Simulation summary

r²SCAN+rVV10 and r²SCAN gives HgAg₂SiSe₄ [I4̄2m, No. 121] a mean optical dielectric constant of 9.09.
DFT-r2SCAN predicts that PdNdKO₃ [C2/m, No. 12] has a mean optical dielectric constant of 5.10, an average static dielectric constant of 12.8, a mean polar phonon frequency of 46 meV and a ⟨ħω_ph⟩ of 33 meV.
DFT-r2SCAN gives KMgBr2Cl [P21/m] a mean optical dielectric constant of 2.80, an average static dielectric constant of 7.3, a mean polar phonon frequency of 25 meV and a ⟨ħω_ph⟩ of 17 meV.
DFT-r2SCAN predicts that CdCu₂SiTeSe₃ [Cm, No. 8] has a mean optical dielectric constant of 9.11.
DFT-r2SCAN gives ordered GaSb₀.₁₂₅As₀.₈₇₅ [F4̄3m, No. 216] a mean optical dielectric constant of 12.45.
DFT-r2SCAN gives Cu₃Y₃Sb₄ [I4̄3d, No. 220] a mean optical dielectric constant of 22.57.
DFT-r2SCAN predicts that 1T-ZrSe₂ [P3̄m1, No. 164] has a mean optical dielectric constant of 10.60, an average static dielectric constant of 35.9, a mean polar phonon frequency of 28 meV and a ⟨ħω_ph⟩ of 18 meV.
DFT-r2SCAN gives BiSiTe₃ [P3̄1m, No. 162] a mean optical dielectric constant of 13.20, an average static dielectric constant of 25.8, a mean polar phonon frequency of 15 meV and a ⟨ħω_ph⟩ of 17 meV.
DFT-r2SCAN gives Zn₄RbP₃ [P4/mmm, No. 123] a mean optical dielectric constant of 8.50.
r²SCAN+rVV10 and r²SCAN gives ordered Hg₀.₅Zn₀.₅Te [I4̄2d, No. 122] a mean optical dielectric constant of 10.34.
r²SCAN+rVV10 and r²SCAN predicts that InGaAsP [R3m] has a mean optical dielectric constant of 11.24.
DFT-r2SCAN predicts that ordered Cu₂Cd₀.₅Zn₀.₅SnS₄ [P4̄2m, No. 111] has a mean optical dielectric constant of 9.69.
DFT-r2SCAN predicts that Cu3PSe4 [Pmn21] has a mean optical dielectric constant of 12.51.
r²SCAN+rVV10 and r²SCAN predicts that 1T-TiS₂ [P3̄m1, No. 164] has a mean optical dielectric constant of 16.10. Experimentally, TiS2 (P-3m1) has an electronic permittivity of 13.7 (in the basal plane, infrared reflectivity).
r²SCAN+rVV10 and r²SCAN gives In₃AgP₂Te₂ [P4̄m2, No. 115] a mean optical dielectric constant of 10.35.
DFT-r2SCAN gives kesterite-type ZnCu₂GeSe₄ a mean optical dielectric constant of 11.82.
DFT-r2SCAN gives ZrAl₂Er₂Ba₅O₁₃ [P6₃/mmc, No. 194] a mean optical dielectric constant of 3.60.
DFT-r2SCAN gives BaTe3 [P-421m] a mean optical dielectric constant of 11.30, an average static dielectric constant of 21.5, a mean polar phonon frequency of 13 meV and a ⟨ħω_ph⟩ of 11 meV.
DFT-r2SCAN gives AlPO₄ [P6₂22, No. 180] a mean optical dielectric constant of 2.20. Measurements on AlPO4 (P3221) find an electronic permittivity of 2.32 (in the basal plane, optical value quoted from Weber's handbook).
DFT-r2SCAN predicts that Ti7Sn3O20 [Cmmm] has a mean optical dielectric constant of 5.93.
DFT-r2SCAN predicts that VSc₃O₇ [C222₁, No. 20] has a mean optical dielectric constant of 5.80.
DFT-r2SCAN predicts that Ag₂SiP₂ [I4̄2d, No. 122] has a mean optical dielectric constant of 12.45.
DFT-r2SCAN gives TiSrO₃ [P2₁/m, No. 11] a mean optical dielectric constant of 3.40, an average static dielectric constant of 9.8, a mean polar phonon frequency of 63 meV and a ⟨ħω_ph⟩ of 43 meV. When TiSrO3 (Pm-3m) is measured, the static permittivity is 310 (300 K, at 10-1000 GHz). When TiSrO3 (perovskite, Pm-3m) is measured, the electronic permittivity is 5.2.
DFT-r2SCAN gives Cu2CdGeSe3S [Cm] a mean optical dielectric constant of 10.83.